Simulation summary

r²SCAN+rVV10 gives Bi3AlS6 [P2_1/m] a calculated VBM–CBM gap of 1.16 eV.
GW (G0W0 from r²SCAN) gives BiGa31O48 [P1] (start: r²SCAN) a calculated VBM–CBM gap of 3.27 eV.
r2SCAN predicts that Fe5Ga2Al [I4/mmm] has a calculated VBM–CBM gap of 0.00 eV.
r²SCAN+rVV10 predicts that Ta2PdS6 [C2/m] has a calculated VBM–CBM gap of 0.00 eV. When Ta2PdS6 (C2/m) is measured, the band gap is 0.82 eV (nanostructure, 3 layers).
HSE06 gives Ca4DyO(BO3)3 [Cm] (remark: 4f levels left out) a calculated VBM–CBM gap of 6.30 eV.
r²SCANh gives AgZn2GaS4 [I-42m] a calculated VBM–CBM gap of 2.71 eV.
r2SCAN predicts that DyHfF7 [P2_1] (remark: 4f levels left out) has a calculated VBM–CBM gap of 7.62 eV.
DD-r²SCANH with spin-orbit coupling gives CuPt-ordered Ga0.5Al0.5As a calculated VBM–CBM gap of 1.78 eV.
HSE06 gives Na4BaGe2Si10B2O30 [P-1] a calculated VBM–CBM gap of 6.25 eV.
HSE06 gives CuIn3Se5 [P1] a calculated VBM–CBM gap of 1.18 eV. In experiments on CuIn3Se5 (phase not stated), the band gap is 1.21 eV (ordered vacancy compound, depends on preparation).
r2SCAN predicts that VNi7Si16 [Fm-3m] has a calculated VBM–CBM gap of 0.00 eV.
HSE06 gives CdZnSn2As4 [I-4] a calculated VBM–CBM gap of 0.51 eV.
HSE06 gives Sr2MgP2 [Cmc2_1] a calculated VBM–CBM gap of 1.98 eV.
HSE06 predicts that TlAgV2O6 [C2/c] has a calculated VBM–CBM gap of 3.90 eV.
evGW0 gives ordered In0.5Al0.5N [Pmc2_1] a calculated VBM–CBM gap of 3.02 eV. Experimentally, In0.5Al0.5N (alloy, wurtzite, P63mc) has an optical gap of 2.56 eV (film, sputtered on sapphire, degenerate n-type 10^20-10^21 cm-3, Burstein-Moss shifted).
r²SCAN+rVV10 gives ordered Mg0.2Hg0.8Te [I-4] a calculated VBM–CBM gap of 0.24 eV.
HSE06 gives NaBa17Cr12S36 [C2] a calculated VBM–CBM gap of 0.00 eV.
r2SCAN gives Hf15RuGe16 [Cm] a calculated VBM–CBM gap of 0.00 eV.
HSE06 gives La7Cu16InO32 [C2] a calculated VBM–CBM gap of 2.09 eV.
HSE06 gives In5SnSb3Te [C222_1] a calculated VBM–CBM gap of 0.34 eV.
HSE06 gives LaAuO [P4/nmm] a calculated VBM–CBM gap of 0.33 eV.
r2SCAN gives Nd3B2N4 [Immm] (remark: 4f levels left out) a calculated VBM–CBM gap of 0.00 eV.
an optimally tuned hybrid with spin-orbit coupling gives SrPbTi2O6 [Amm2] a calculated VBM–CBM gap of 3.17 eV. Experimentally, Pb0.5Sr0.5TiO3 (alloy) has an optical gap of 3.55 eV (film).
r2SCAN predicts that KMg5Sn2 [Immm] has a calculated VBM–CBM gap of 0.00 eV.
HSE06 predicts that OsTe2 [Pnnm] has a calculated VBM–CBM gap of 1.12 eV.
r²SCAN+rVV10 predicts that AgSn2Te3 [Immm] has a calculated VBM–CBM gap of 0.00 eV.
HSE06 predicts that HfSe2S [P2_1/m] has a calculated VBM–CBM gap of 1.30 eV.
r2SCAN predicts that ilmenite-type magnesium metastannate has a calculated VBM–CBM gap of 3.53 eV. Experimentally, MgSnO3 (phase not stated) has an optical gap of 3.38 eV (film, direct allowed, spray-deposited from 1:1 Mg:Sn solution, annealed at 500 C, Tauc plot).
r2SCAN predicts that Ca3Fe3N5 [P1] has a calculated VBM–CBM gap of 0.22 eV.
HSE06 gives BaZnB2O5 [C2] a calculated VBM–CBM gap of 5.39 eV.
HSE06 gives Cs2NiAs2 [Cmcm] a calculated VBM–CBM gap of 1.57 eV.
HSE06 predicts that Sr3Sc2O6 [I4/mmm] has a calculated VBM–CBM gap of 4.06 eV.